DFT results

wurtzite AlAs (P63mc) by BLYP => volume 24 Å³/atom [expt.: AlAs (F-43m): volume = 22.67 Å³/atom (diffraction)]
Pt3Si (platinum silicide) (I4/mcm) by r2SCAN+SOC => volume 15 Å³/atom
Sc2NiPtCu2Sn2 (P-4m2) by PET-OMat-S (machine-learned potential) => volume 17 Å³/atom
SrPb2Se3 (strontium lead selenide) (Immm) by DFT-r2SCAN => volume 30 Å³/atom
PrRuGe (praseodymium ruthenium germanide) (P4/nmm) by DFT-r2SCAN => volume 22 Å³/atom
Nb3VS10 (niobium vanadium sulfide) (Pm) by rVV10 => volume 27 Å³/atom
ordered Ta0.25Nb0.75CoP (Pm) by DFT-r2SCAN => volume 13 Å³/atom
intermetallic Ta4NbMo2 (Cmmm) by DFT-r2SCAN => volume 18 Å³/atom
CsKNa2Mg4Bi4 (I4mm) by DFT-r2SCAN => volume 34 Å³/atom
CoGe2 (cobalt germanide) (Fm-3m) by DFT-r2SCAN => volume 15 Å³/atom
Ta6CN5 (Amm2) by PET-MAD-S 1.6 (machine-learned potential) => volume 12 Å³/atom
TlLaIn2Cl6 (thallium lanthanum indium chloride) (R3) by DFT-r2SCAN (remark: doubtful: it relaxed to a cell whose proportions differ from the given one's by over 8%) => volume 34 Å³/atom
ZrCoSi (zirconium cobalt silicide) (Pnma) by DFT-r2SCAN => volume 15 Å³/atom
MgAu2Zn (Immm) by DFT-PBEsol => volume 16 Å³/atom
Cd4MgS3TeSe (Cm) by DFT-PBEsol => volume 27 Å³/atom
Li4SeO5 (C2/c) by SevenNet-l3i5 (machine-learned potential) => volume 10 Å³/atom
WTaMoRu5 (Cm) by PET-OMat-S (machine-learned potential) => volume 15 Å³/atom
CsCl-type NiAl by EAM (force field) => volume 13 Å³/atom [expt.: volume = 11.96 Å³/atom (diffraction)]
scheelite GdVO4 by DFT-PBEsol => volume 12 Å³/atom [expt.: GdVO4 (I41/amd): volume = 13.63 Å³/atom (diffraction)]
V3Cr2Al2 (R-3m) by MACE-MPA-0 (machine-learned potential) => volume 13 Å³/atom
ordered Cs0.5K0.5CdP (P-3m1) by DFT-PBEsol => volume 29 Å³/atom
Cd5SSe4 (Immm) by SevenNet-l3i5 (machine-learned potential) => volume 23 Å³/atom
intermetallic Nb4MnFe3 (Im-3m) by DFT-PBEsol => volume 14 Å³/atom
MgCdS2 (Pna21) by DFT-r2SCAN => volume 24 Å³/atom
BiIn2SbTe6 (Pm) by HSE06+D3 => volume 32 Å³/atom
In2SSe2 (C2/m) by rVV10 => volume 28 Å³/atom
CsBiSTe (R3m) by DFT-r2SCAN => volume 36 Å³/atom
Ba3NiRu2Ir3As6 (F222) by PET-OMat-S (machine-learned potential) => volume 22 Å³/atom
ordered In0.5Al0.5Se0.25S0.75 (Cm) by DFT-PBEsol => volume 26 Å³/atom
Ta2V2Cr3W5Mo4 (I-42m) by MACE-MPA-0 (machine-learned potential) => volume 15 Å³/atom
intermetallic MgAg8In2 (C2/m) by DFT-r2SCAN => volume 18 Å³/atom
intermetallic V9W2 (C2/m) by DFT-r2SCAN => volume 14 Å³/atom